| Formula | Symmetry | Theory | Result | expt. |
|---|---|---|---|---|
| Al₂GaO₆Sc | C2/c | HSE | high-frequency dielectric constant 3.31; refractive index 1.82; birefringence Δn 0.060; sub-bandgap reflectance 0.085; high-frequency polarizability α∞ 11.0 Å³ per formula unit | - |
| B₂CrO₄ | C2/c | r2SCAN+U and HSE06 | high-frequency dielectric constant 3.33; lattice contribution to the static dielectric constant 4.75; refractive index 1.83; birefringence Δn 0.048; sub-bandgap reflectance 0.085; high-frequency polarizability α∞ 6.08 Å³ per formula unit | - |
| Bi₂BrNdO₄ | P4/mmm | r²SCAN | high-frequency dielectric constant 5.46; lattice contribution to the static dielectric constant 23.3; refractive index 2.34; birefringence Δn 0.192; sub-bandgap reflectance 0.160; high-frequency polarizability α∞ 20.7 Å³ per formula unit | - |
| B₆P | R3̄m | HSE | high-frequency dielectric constant 6.99; refractive index 2.64; birefringence Δn 0.001; sub-bandgap reflectance 0.204; high-frequency polarizability α∞ 9.71 Å³ per formula unit | refractive index 2.8 (at 589 nm, in the basal plane, 300 K) |
| BaO₆Sr₅ | C2/m | HSE | high-frequency dielectric constant 3.43; refractive index 1.85; birefringence Δn 0.001; sub-bandgap reflectance 0.089; high-frequency polarizability α∞ 22.9 Å³ per formula unit | - |
| InSiO3 | P-31m | HSE | high-frequency dielectric constant 3.43; refractive index 1.85; birefringence Δn 0.169; sub-bandgap reflectance 0.089; high-frequency polarizability α∞ 7.13 Å³ per formula unit | - |
| MgNi₂O₆Te | P2₁/c | HSE | high-frequency dielectric constant 3.92; refractive index 1.98; birefringence Δn 0.085; sub-bandgap reflectance 0.108; high-frequency polarizability α∞ 12.3 Å³ per formula unit | - |
| Ag₂BaSe₄Si | I4̄2m | HSE | high-frequency dielectric constant 6.26; refractive index 2.50; birefringence Δn 0.214; sub-bandgap reflectance 0.184; high-frequency polarizability α∞ 31.3 Å³ per formula unit | - |
| CoSiF6 | R-3 | HSE | high-frequency dielectric constant 2.08; refractive index 1.44; birefringence Δn 0.003; sub-bandgap reflectance 0.033; high-frequency polarizability α∞ 5.62 Å³ per formula unit | - |
| Cu2O(SO4) | C2/m | r2SCAN and HSE06 | high-frequency dielectric constant 3.21; lattice contribution to the static dielectric constant 5.76; refractive index 1.79; birefringence Δn 0.130; sub-bandgap reflectance 0.080; high-frequency polarizability α∞ 9.65 Å³ per formula unit | refractive index 1.715 (at 589 nm, least principal value) |
| Ag₂BeS₄Sn | I4̄2m | r²SCAN | high-frequency dielectric constant 6.65; lattice contribution to the static dielectric constant 2.83; refractive index 2.58; birefringence Δn 0.057; sub-bandgap reflectance 0.195; high-frequency polarizability α∞ 26.4 Å³ per formula unit | - |
| Ba₂N₂O₁₁Ti₆ | Cm | r²SCAN | high-frequency dielectric constant 5.78; lattice contribution to the static dielectric constant 36.3; refractive index 2.40; birefringence Δn 0.376; sub-bandgap reflectance 0.170; high-frequency polarizability α∞ 39.6 Å³ per formula unit | - |